First-principles data

Within SevenNet-l3i5 (machine-learned potential), ZrTiCrC [P$\bar{6}$m2] (remark: doubtful: it relaxed to a cell whose proportions differ from the given one's by over 8%) is found to have a bulk modulus B of 155 GPa.

Within MGGAC, TiGeSe [P4/nmm] is found to have a calculated band gap E$_{g}$ of 0.0 eV.

Within PBEsol, CrTi$_{2}$HfN$_{4}$ [Cmmm] (uniaxial [010] strain of -0.5%) is found to have an average DOS within approximately ±0.2 eV of the Fermi level of 0.389 states/eV per atom, a spin polarisation of the electronic states near the Fermi level of -19.70 %, a highest spin magnetic moment among all atomic sites of 1.433 μ_B, a strain-induced change in total energy of 0.457 meV per atom and a σ (uniaxial, tension positive) of -2.976 GPa.

Ga2Te5 [Cmc21] (+1.6% uniaxial strain along [100], other dimensions held) was studied in HSE06+D3, where its calculated minimum direct band gap equals 1.407 eV. Measurements on Ga2Te5 (I4/m) find a smallest direct gap of 1.36 eV (film, optical absorption corrected for scattering).

Eu2NiCuAs2 [P-6m2] was studied in rMS-RPBEl, where its magnetization M equals 2.2 μB per atom.

Within r²SCAN, La4Zn2Ga [R-3m] is found to have a crystal density of 6.201 g cm⁻³, a nearest-neighbor distance averaged over all atoms of 3.170 angstrom, a unit-cell edge length a of 5.256 angstrom, a c-axis lattice parameter of 25.39 angstrom and an average distance from the Ga site to its 14 nearest neighbors of 3.432 angstrom.

Within PBEsol, MnCr$_{2}$TiSe$_{6}$ [R3] is found to have a calculated band gap E$_{g}$ of 0.0 eV.

MgMnCl$_{4}$ [P2/m] was studied in r²SCAN, where its magnetization M equals 0.8 μB per atom.

Fe$_{5}$Co$_{4}$Pt [P4/mmm] (uniaxial [001] strain of +1.2%) was studied in PET-OMat-S (machine-learned potential), where its strain-induced change in total energy equals 0.561 meV per atom and its σ (uniaxial, tension positive) equals 1.295 GPa.

Within SevenNet-0+D3(BJ) (machine-learned potential), GaAlSTeSe [P1] (ε$_{biax}$ = -1.5% in the (100) plane, all other strains zero) is found to have a strain-induced change in total energy of 3.607 meV per atom and a mean in-plane stress σ$_{∥}$ (positive = tensile) of -1.609 GPa.

Ti$_{2}$Cu$_{3}$ [Cmcm] was studied in PBEsol, where its magnetization M equals 0.2 μB per atom.

Hf2TiSi2 [C2/m] was studied in PBEsol, where its Debye temperature Θ$_{D}$ from the average sound velocity equals 384.4 K.